Simulation summary

PBEsol gives ordered Rb0.5Li0.5HI2 (I222) a theoretical bandgap energy of 3.75 eV.

HSE06 predicts that Ti3N2 (R-3c) has a volume of 10.9 Å³/atom.

HSE06 gives WMoCSi (Pmm2) a near-Fermi-level density of states (DOS, window half-width ≈ 0.2 eV) of 0.353 states/eV per atom and a ⟨vF⟩ of 4.673 10⁵ m/s.

CHGNet 0.3.0 (machine-learned potential) predicts that BaNi2P2 (I4/mmm) (at 4.5 GPa) has a softest optical mode frequency at q = 0 (negative if unstable) of 88.53 cm⁻¹.

MS2 gives LaAu2Pb2 (I4/mmm) (remark: doubtful: it includes the strain energy of another functional's geometry) an E_form of -0.34 eV per atom.

r2SCAN+D3(BJ) predicts that Ca4AsSeSCl (I-4m2) has a ⟨ε∞⟩ of 5.326 and a directionally averaged long-wavelength refractive index of 2.308.

Measurements on Nb2N (P-31m) find a formation enthalpy of -255.6 kJ/mol (298.15 K, combustion bomb calorimetry). HSE06 gives β-niobium subnitride an E_form of -1.06 eV per atom.

SCAN+rVV10 predicts that BaPt4In (F-43m) has a near-Fermi-level density of states (DOS, window half-width ≈ 0.2 eV) of 0.271 states/eV per atom.

r²SCAN gives MoTi3CN (Amm2) an E_form of -0.94 eV per atom.

HSE06 predicts that TiPtCu2 (P4/mmm) (remark: without LO-TO splitting) has an ω_max(Γ) of 234 cm⁻¹.

r²SCAN predicts that Nb4CuAl (I422) has a mass per unit volume of 7.663 g/cm3, an average nearest-neighbour interatomic distance of 2.644 angstrom, a lattice parameter a of 6.281 angstrom, a c of 5.077 angstrom and an average Al-site bond length (10 nearest neighbors) of 2.665 angstrom.

r²SCAN predicts that Ba5Bi2OTe (P4/mmm) has an E_form of -1.77 eV per atom.

HSE06 predicts that MgTaAu2 (Pmmm) has an E_form of -0.25 eV per atom.

PET-MAD-S 1.6 (machine-learned potential) predicts that SrTiCl6 (R-3m) has an E_form of -2.15 eV per atom.

HSE06 predicts that cubic TiS2 (Fd-3m) has a theoretical lowest direct bandgap of 0.252 eV.

PBEsol gives CaNbO3 (R3c) a softest optical mode frequency at q = 0 (negative if unstable) of 105.1 cm⁻¹.